r²SCAN gives In2NiSb3 (C2/c) a net magnetization of 0.0 μB per atom.
r²SCAN+rVV10 predicts that NiC (Cmcm) has a ΔHf of 0.8 eV per atom.
r²SCAN gives Ta4Ba5O15 (P-3m1) a compression modulus of 127 GPa.
r²SCAN+rVV10 predicts that Mn4BaAs2Te2 (I4/mmm) has a calculated density of 5.56 g/cc, a decomposition energy ΔEd (compound minus competing phases) of 33 meV atom⁻¹ and a cohesive energy of 3.82 eV per atom.
r²SCAN+rVV10 gives Bi2CaSiO6 (P2_12_12_1) a computed band-gap energy of 3.2 eV.
r²SCAN+rVV10 gives TiGaBiS5 (P-1) a calculated density of 4.39 g/cc, a decomposition energy ΔEd (compound minus competing phases) of 122 meV atom⁻¹ and a cohesive energy of 4.08 eV per atom.
a photovoltaic cell's simulation (drift-diffusion, with HSE06's gap and AMSET on r²SCAN's bands) predicts that Bi2LaCs3Se6 (C2/m) (light: 520, lifetime: 1, gap: HSE06, bands: semilocal) has a ηPV (520 nm laser illumination) of 27.3 %, an open-circuit voltage under 520 nm laser illumination of 1.45 V, a short-circuit responsivity under a 520 nm laser of 264 mA/W and a FF (laser, λ = 520 nm) of 71 %.
r²SCAN predicts that the (20-21) facet of GaNi3Mn2 (P-3m1) has a work function of 4.6 eV.
r²SCAN+rVV10 predicts that TeSe2 (P-3m1) has a shear modulus G of 19 GPa and a modulus of elasticity of 47 GPa.
r²SCAN gives Zr3CoS6 (Cm) a mean atomic volume of 21 Å³/atom.
r²SCAN+rVV10 gives Li25CaBi9 (P63/mcm) a shear modulus G of 21.2 GPa and a modulus of elasticity of 50 GPa.
r²SCAN+rVV10 predicts that CoGa2VTe6 (P2/m) has a maximum local magnetic moment of 2.20 Bohr magnetons and a FM stabilisation energy against the most favourable competing order of -11 meV per magnetic atom.
r²SCAN gives NiCu6Sn (Pmmn) a calculated density of 9.12 g/cc, a decomposition energy ΔEd (compound minus competing phases) of 15 meV atom⁻¹, a cohesive energy of 3.95 eV per atom and a density of states at the Fermi level of 0.32 per eV per atom.
r²SCAN gives ZrMgCu2S4 (I-4) a mean atomic volume of 21 Å³/atom.
r²SCAN predicts that IrIn2O5 (P2_1/c) has a calculated density of 8.94 g/cc, a decomposition energy ΔEd (compound minus competing phases) of 133 meV atom⁻¹, a cohesive energy of 4.65 eV per atom and a density of states at the Fermi level of 0.24 per eV per atom.
r²SCAN predicts that the (12-32) facet of TiPd6CaSe2S6 (R-3) has a work function of 5.1 eV.
r²SCAN predicts that the (100) facet of ClF5 (Cmc2_1) has a γ_surf of 0.0 J/m².
r²SCAN predicts that WReC2 (P63/mmc) has a mean atomic volume of 10 Å³/atom.
r²SCAN+rVV10 predicts that Sn2Sc2O5 (P-1) has a mean atomic volume of 15 Å³/atom.
r²SCAN+rVV10 predicts that Al3LaTe6 (C2/m) has a calculated density of 4.65 g/cc, a decomposition energy ΔEd (compound minus competing phases) of 91 meV atom⁻¹ and a cohesive energy of 3.82 eV per atom.
the learned potential PET-OMATPES, at its own relaxed structure and not DFT's predicts that NiZnSrO3 (Pmmn) has an equilibrium volume predicted by a machine-learned interatomic potential of 12.05 Å³/atom, a ML-potential energy of formation for structures optimised with the same potential of -1.864 eV per atom and a MLIP energy above competing phases (MLIP-relaxed structures) of 56 meV atom⁻¹.
r²SCAN+rVV10 gives CdSe (P3221) a net magnetization of 0.0 μB per atom.
r²SCAN predicts that Zr2Ir3Pt3 (P4mm) has an energy released on N2 uptake of 1.42 eV per molecule and a N2 mass uptake (step 1) of 1.4 %.
Measurements on FeCsO2 (Pbca) find an ordered moment of 3.9 μB (for Fe, neutron powder diffraction). r²SCAN+U gives FeCsO2 (P2_1/c) a maximum local magnetic moment of 3.70 Bohr magnetons, a saturation magnetization of 0.00 T and a FM stabilisation energy against the most favourable competing order of -311 meV per magnetic atom.
GGA-PBEsol predicts that Co2FeGa (Fm-3m) has a compression modulus of 218 GPa.
GGA-PBEsol gives the (100) facet of Mn11V3Nb4 (P4/mmm) a γ_surf of 3.0 J/m².
r²SCAN gives GaFe3Ti2 (P6_3/mmc) a calculated density of 6.84 g/cc, a decomposition energy ΔEd (compound minus competing phases) of -28 meV atom⁻¹, a cohesive energy of 4.68 eV per atom and a density of states at the Fermi level of 0.48 per eV per atom.
r²SCAN+rVV10 gives Mg3O5Se (P-1) a ΔHf of -2.3 eV per atom.
r²SCAN+U predicts that VAl2O4 (C2/m) has a computed band-gap energy of 1.1 eV.
r²SCAN+U+rVV10 gives NiZnSb2O5 (P1) a FM stabilisation energy against the most favourable competing order of -4.7 meV per magnetic atom.
r²SCAN+rVV10 gives cubic perovskite RbPbCl3 (Pm-3m) a ΔHf of -1.7 eV per atom.
r²SCAN gives Pd4Te (Fdd2) a mean atomic volume of 17 Å³/atom.